Simulation summary

MACE-MPA-0 (machine-learned potential) predicts that Ba$_2$ZrSnO$_6$ [Fm-3m] has a V/N of 15 Å³ per atom.
MACE-MPA-0 (machine-learned potential) predicts that Ga$_5$AlP$_4$As$_2$ [P3m1] has a V/N of 22 Å³ per atom.
HSE predicts that ScBiSbInO6 [R3] (at 2 GPa) has a V/N of 14 Å³ per atom.
LDA gives Au$_4$InSn$_3$ [Pmm2] a V/N of 22 Å³ per atom.
r2SCAN-L gives α-SnS [Pnma] (at 1.5 GPa) a V/N of 24 Å³ per atom. In the lab, SnS (Pnma) at ambient pressure shows a volume of 24.31 Å³/atom (diffraction).
HSE gives K$_3$H$_2$F [Immm] a V/N of 21 Å³ per atom.
SevenNet-l3i5 (machine-learned potential) gives monoclinic AlNbO$_4$ [C2/m] (uniaxially strained by +3% along [010]) a V/N of 12 Å³ per atom.
GGA-PBEsol gives K$_3$RbGe$_2$As$_4$ [Cm] (uniaxially strained by +1% along [100]) a V/N of 31 Å³ per atom.
HSE12 gives Si$_2$C$_3$ [C2/m] a V/N of 10 Å³ per atom.
PET-MAD-S 1.6+D3(BJ) (machine-learned potential) predicts that CsSnSe$_3$ [P-1] has a V/N of 35 Å³ per atom.
LDA predicts that Ba$_2$BiTaO$_6$ [C2/m] (+1% equibiaxial strain in (100)) has a V/N of 15 Å³ per atom.
r²SCAN gives InAlAsSb [Pmm2] (uniaxially strained by +1.2% along [010]) a V/N of 29 Å³ per atom.
r2SCAN-L predicts that Sr$_2$CdO$_2$Br$_2$ [C2/m] has a V/N of 23 Å³ per atom.
GGA-PBEsol gives Ba$_2$Rh$_2$Si$_3$Ge$_3$ [C2] (uniaxially strained by -2.25% along [001]) a V/N of 20 Å³ per atom.
HSE gives BeZn$_2$Se$_3$ [P3m1] a V/N of 21 Å³ per atom.
HSE gives LiMgLaPd$_2$ [F222] a V/N of 21 Å³ per atom.
PET-OMAD-S+D3(BJ) (machine-learned potential) gives SiSSe [Ima2] (-1% equibiaxial strain in (010)) (remark: doubtful: it relaxed to a cell whose proportions differ from the given one's by over 8%) a V/N of 23 Å³ per atom.
HSE predicts that CdHfZn [I4mm] has a V/N of 19 Å³ per atom.
r²SCAN predicts that HfTiMnAu [P4mm] has a V/N of 16 Å³ per atom.
rVV10 gives Ti$_3$S$_5$Se [R3] a V/N of 20 Å³ per atom.
r²SCAN gives TiSiC2 [P3m1] a V/N of 12 Å³ per atom.
HSE gives GeSi$_6$C [R3m] (uniaxially strained by +1.6% along [1-100]) a V/N of 18 Å³ per atom.
r²SCAN gives SnZn$_3$SSe$_3$ [Pmm2] a V/N of 25 Å³ per atom.
r2SCAN-L predicts that Na$_2$UO$_4$ [I4/mmm] has a V/N of 16 Å³ per atom. In experiments on Na2UO4 (Pccn), the volume is 14.49 Å³/atom (diffraction).
HSE predicts that Cs$_2$ZrSe$_3$ [Cmcm] has a V/N of 38 Å³ per atom.
vdW-DF3-opt1 gives InSCl [R3m] a V/N of 27 Å³ per atom.
r²SCAN gives In4NAs2Bi [P3m1] a V/N of 27 Å³ per atom.
HSE gives Y$_4$TiAl$_5$ [P4/mmm] a V/N of 22 Å³ per atom.
MACE-MPA-0 (machine-learned potential) predicts that LaWO$_4$ [Cmmm] has a V/N of 15 Å³ per atom.
PET-OMAD-S (machine-learned potential) predicts that CsKS [R-3m] has a V/N of 38 Å³ per atom.
BEEF-vdW predicts that ScPdAg [I4mm] has a V/N of 18 Å³ per atom.
HSE gives K$_2$Li$_2$PtO$_4$ [C2/m] (uniaxially strained by +0.5% along [001]) a V/N of 12 Å³ per atom.